First-principles data

Within vdW-DF2, InScN2 (space group R-3m, #166) is found to have a Voigt–Reuss–Hill shear modulus of 79.28 GPa, an E_Hill of 201.2 GPa, a C11 of 301.5 GPa, a C12 of 80.12 GPa and a C13 of 62.27 GPa.

AlH3 (space group R-3c, #167) (20 GPa) was studied in LDA (VWN), where its hole eff. mass (directional harmonic avg.) equals 0.584 m0.

In experiments on unstrained ZnO (P63mc), the electron mass is 0.24 mₑ. Within LDA, ZnO ((0001) plane strained biaxially by +1.2%) is found to have an average electron effective mass of 0.15 m0.

When ZnSe (cubic, F-43m) at ambient pressure is measured, the electron mass is 0.16 m_e. ZnSe (1 GPa) was studied in GGA-PBEsol, where its average electron effective mass equals 0.09 m0.

Measurements on unstrained ZnY (Pm-3m) find a band gap of 0 eV (a metal, no gap). CsCl-type ZnY (uniaxial strain ∥ [001]: +3%) was studied in LDA, where its calculated bandgap equals 0.00 eV.

Within r²SCAN, In3Rh (space group Pm-3m, #221) is found to have a Fermi velocity averaged over the Fermi surface of 4.988 10⁵ m/s.

Within r²SCAN, Ta2NbCN2 (space group P-6m2) is found to have a phonon-limited in-plane resistivity ρab at 300 K of 17.15 μΩ cm, a c-axis resistivity due to electron-phonon scattering at 300 K of 97.74 μΩ cm and an electronic MFP λe (T = 300 K) of 6.677 nm.

When LiCl (Fm-3m) at ambient pressure is measured, the band gap is 9.4 eV. Within HSE03, B1 LiCl (6 GPa) is found to have a calculated minimum direct energy gap of 8.402 eV.

Within PET-OMAD-S (machine-learned potential), TaHfC2 (space group P4/mmm, #123) is found to have a cell volume per atom of 11.5 A^3/atom.

In experiments on Ir (Fm-3m), the volume is 14.15 Å³/atom (diffraction). Ir was studied in LDA, where its cell volume per atom equals 13.7 A^3/atom.

Within PET-OMAD-S (machine-learned potential), Au3Cu (space group Pm-3m, #221) (in the LiAu3 lattice) is found to have a Voigt–Reuss–Hill shear modulus of 32.63 GPa, an E_Hill of 91.25 GPa, a C11 of 181.2 GPa, a C12 of 133.2 GPa, a C44 of 40.07 GPa and a Poisson's ratio from the Hill-averaged bulk and shear moduli of 0.398.

Within LAK, Cd2TeSe (space group Cm, #8) (remark: doubtful: it includes the strain energy of another functional's geometry) is found to have a heat of formation of -0.68 eV atom⁻¹.

NaN3 (space group R-3m) was studied in GGA-PBEsol, where its average electron effective mass equals 1.47 m0.

LiAsH6 (space group R-3, #148) was studied in GGA-PBEsol, where its Voigt–Reuss–Hill shear modulus equals 12.06 GPa, its E_Hill equals 30.51 GPa, its C11 equals 38.39 GPa, its C12 equals 10.03 GPa, its C13 equals 15.12 GPa and its C33 equals 37.55 GPa.

Within PET-MAD-S 1.6 (machine-learned potential), Pb2Si (space group Fm-3m, #225) is found to have a cell volume per atom of 29.3 A^3/atom.

VTiB2 (space group P4/mmm, #123) was studied in MACE-MPA-0 (machine-learned potential), where its heat of formation equals -0.40 eV atom⁻¹.

Measurements on CaF2 (fluorite, Fm-3m) at ambient pressure find a band gap of 12.0 eV. Within LDA, CaF2 (space group Fm-3m, #225) (10 GPa) is found to have a calculated bandgap of 7.59 eV.

MoHfN (space group P3m1, #156) was studied in PW91, where its cell volume per atom equals 13.8 A^3/atom.

Within PET-OMAD-S (machine-learned potential), Li2CN2 (space group I4/mmm, #139) (uniaxial strain ∥ [001]: +2%) is found to have a strain-induced change in total energy of 1.436 meV atom⁻¹ and a tension-positive uniaxial stress of 2.051 GPa.

As measured, unstrained TaC (cubic (A1), Fm-3m) has a resistivity of 25 μΩ cm. rock-salt TaC (space group Fm-3m, #225) ((001) plane strained biaxially by +0.8%) was studied in r²SCAN, where its ρ(300 K) equals 21.9 μΩ cm.

Within r²SCAN, rock-salt NbC ((001) plane strained biaxially by +1.6%) is found to have a DOS within ~0.2 eV of EF of 0.366 states/eV per atom, a Fermi velocity averaged over the Fermi surface of 8.221 10⁵ m/s, a direction-averaged Drude plasma frequency of 7.526 eV, an intraband plasma frequency ωp (E ∥ ab) of 7.490 eV, a free-carrier plasma energy in the c direction of 7.596 eV and a direction-averaged ρλ of 7.254 10⁻¹⁶ Ω m².

Within LDA, NiAs-type MgS (space group P63/mmc, #194) is found to have a calculated minimum direct energy gap of 3.614 eV.

In experiments on unstrained AlSb (F-43m), the bulk modulus is 59.3 GPa (single crystal, 300 K). AlSb (+1.8% [001]/[110] shear strain) was studied in GGA-PBEsol, where its bulk modulus B equals 54 GPa.

Experiment gives MoP (P-6m2) a volume of 14.35 Å³/atom (diffraction). Within LDA, MoP (space group P-6m2, #187) is found to have a cell volume per atom of 13.9 A^3/atom.

SnBiAu2 (space group P-6m2, #187) was studied in GGA-PBEsol, where its heat of formation equals -0.12 eV atom⁻¹.

Within MACE-MPA-0 (machine-learned potential), MoNbCSi (space group P3m1, #156) is found to have a cell volume per atom of 13.0 A^3/atom.

PtHfSi (space group F-43m, #216) was studied in GGA-PBEsol, where its lowest zone-center optical phonon frequency (negative if imaginary) equals 182.9 cm^-1, its ε∞ (isotropic average) equals 15.28, its zero-frequency electronic refractive index (directional average) equals 3.909 and its ne − no equals 0.000.

Within GW (G₀W₀@PBEsol), CdCN2 (space group R-3m, #166) is found to have a calculated minimum direct energy gap of 3.693 eV.

In experiments on ZnTe (F-43m), the band gap is 2.39 eV (2 K). Within B3LYP, ZnTe (space group F-43m) is found to have a calculated minimum direct energy gap of 2.565 eV.

ZnHgS2 (space group R3m, #160) was studied in GGA-PBEsol, where its bulk modulus B equals 67 GPa.

scheelite-type MoBaO4 (space group I41/a, #88) (6 GPa) was studied in GGA-PBEsol (remark: doubtful), where its hole eff. mass (directional harmonic avg.) equals 2.651 m0.

NaTl-type AlLi (15 GPa) was studied in RPBE, where its cell volume per atom equals 13.3 A^3/atom.